{"compound": "Al2 O1 Y6", "space_group": "Fm3̄m, no. 225", "method": "MS-B86bl", "formation energy [eV atom⁻¹]": -0.79}
{"compound": "S3 Se1 Te1 Zn5", "space_group": "Cm, no. 8", "method": "r2SCAN", "formation energy [eV atom⁻¹]": -0.85}
{"compound": "Ba2HfZrN4", "space_group": "I-4", "method": "MACE-MPA-0+D3(BJ) (machine-learned potential)", "formation energy [eV atom⁻¹]": -1.34}
{"compound": "HfZrMoZn", "space_group": "P4mm", "method": "SevenNet-0 (machine-learned potential)", "formation energy [eV atom⁻¹]": -0.22}
{"compound": "rocksalt zinc telluride", "space_group": "Fm3̄m, no. 225", "method": "PET-OMAD-S (machine-learned potential)", "formation energy [eV atom⁻¹]": -0.17, "experimental value": "ZnTe (F-43m): formation enthalpy = -30 kcal/mol (298 K)"}
{"compound": "Ge2 Mo3 Nb3 Si1", "space_group": "P6̄2m, no. 189", "method": "SevenNet-0 (machine-learned potential)", "formation energy [eV atom⁻¹]": -0.47}
{"compound": "A15 niobium stannide", "space_group": "Pm3̄n, no. 223", "method": "PET-OMat-S (machine-learned potential)", "formation energy [eV atom⁻¹]": -0.18, "experimental value": "NbSn0.3333 (alloy, Pm-3n): formation enthalpy = -21.59 kJ/mol (298 K, Knudsen effusion mass spectrometry at high temperature)"}
{"compound": "Mg1 Mo2 Si2", "space_group": "P4/mbm, no. 127", "method": "BLYP", "formation energy [eV atom⁻¹]": -0.17}